First-principles data

r²SCAN predicts that Mg4ScHf3N8 (R-3m, #166) has a density of 7.37 g/cm³, an energy above competing phases of 64 meV/atom, a cohesive energy of 5.86 eV/atom and a states at Fermi level of 0.24 per eV per atom.

r²SCAN gives Ta3V10S25 (P-3m1, #164) a formation energy of -1.12 eV per atom.

HSE gives GaBH4 (F-43m, #216) a computed least direct gap of 4.44 eV.

r²SCAN predicts that LiSiB (P-6m2, #187) has a density of 2.41 g/cm³, an energy above competing phases of 170 meV/atom and a cohesive energy of 4.19 eV/atom.

r²SCAN gives NdYAl2O6 (P21/m) a static dielectric constant of 19.0.

r²SCAN predicts that the (10-11) surface of AuReN2 (P-6m2) has a surface energy of 2.06 J/m².

r²SCAN predicts that CsMg6Ti11Cd3ZnB30 (P3m1, #156) has a formation energy of -0.71 eV per atom.

r²SCAN predicts that BaLuGaTaN3 (Cmcm, #63) has a density of 8.38 g/cm³, an energy above competing phases of 97 meV/atom, a cohesive energy of 5.81 eV/atom and a states at Fermi level of 0.10 per eV per atom.

r²SCAN+U predicts that LiAg3W2O8 (Pnnm, #58) has a net magnetic moment of 0.00 μB per atom.

r²SCAN predicts that Pt2AuAl (P4/nmm, #129) has a shear modulus of 48 GPa and a Young's modulus of 134 GPa.

r²SCAN+rVV10 predicts that Ba4InN2 (C2/m, #12) has a volume of 32.5 Å³ per atom.

r²SCANh predicts that KInTe2 (I4/mcm, #140) has a computed band gap of 1.88 eV.

a search for hops corrected in HSE06 (with a learned potential, which alone relaxed some or all structures) predicts that ilmenite-type cadmium metagermanate (ion: Cu, by: interstitial, directions: 1) has a migration barrier for interstitial Cu along the easiest path, by HSE06 of 1.58 eV.

r²SCAN predicts that NaLiTa7C6N2 (P3m1, #156) has a net magnetic moment of 0.00 μB per atom.

r²SCAN+rVV10 predicts that a (001) slab of Hf2WTe2 (I4/mmm, #139) has a surface energy of 0.25 J/m².

HSE gives SnGeTeS (P6_3mc, #186) a computed band gap of 0.26 eV.

r²SCAN+rVV10 predicts that BiMgSbO6 (P-421m) has a shear modulus of 87 GPa and a Young's modulus of 224 GPa.

r²SCAN+rVV10 predicts that NiIrGe2 (Pmc2_1, #26) has a formation energy of -0.32 eV per atom.

r²SCAN gives NaBeB3O6 (C222_1, #20) a volume of 11.0 Å³ per atom. Experimentally, NaBeB3O6 (Pna21) has a volume of 10.85 Å³/atom (293 K, diffraction).

r²SCAN predicts that In2Cr3O12 (R-3, #148) has a formation energy of -1.79 eV per atom.

r²SCAN gives Ba8Pd8O23 (P-1, #2) (spin-restricted) a density of 6.42 g/cm³ and a cohesive energy of 4.59 eV/atom.

r²SCAN+rVV10 predicts that Tl2S (dithallium sulfide) (P-3m1, #164) has a net magnetic moment of 0.00 μB per atom.

r²SCAN gives Th4Ge3 (I-43d, #220) a bulk modulus of 85 GPa.

G0W0@r²SCAN gives Cs3Ba2TaO6 (C2/m, #12) a computed band gap by G0W0 of 4.28 eV.

r²SCAN gives the (001) surface of CuP15 (P21/c) a surface energy of 0.14 J/m².

r²SCAN predicts that LaCo7Hg2 (R3m, #160) has a net magnetic moment of 1.23 μB per atom.

an optimally tuned hybrid (PBE-based, with a spin-orbit correction) gives InVO4 (Cmcm) a computed excess of the least direct gap over the band gap, by the optimally tuned hybrid of 0.00 eV.

GGA-PBEsol gives Ti2GaAl4Ge (Cmmm, #65) a volume of 15.4 Å³ per atom.

r²SCAN+U predicts that the (001) surface of Mn2Sc3AlO8 (P21/m) has an ionization potential of 4.61 eV.

r²SCAN gives Co3Ni2Ir (Amm2) a largest atomic moment of 2.07 μB, a magnetisation of 1.35 T, a size of the spin polarisation at Fermi level of 60 % and a lead of parallel spins over the best other order of 128 meV per magnetic atom.

HSE gives GaAl3As2P2 (C2, #5) a computed band gap of 2.16 eV.

r²SCAN+D4 predicts that the neutral V_N defect in Li2ZrN2 (lithium zirconium nitride) (P-3m1, #164) has a change of the net moment by a vacancy of 0.00 μB.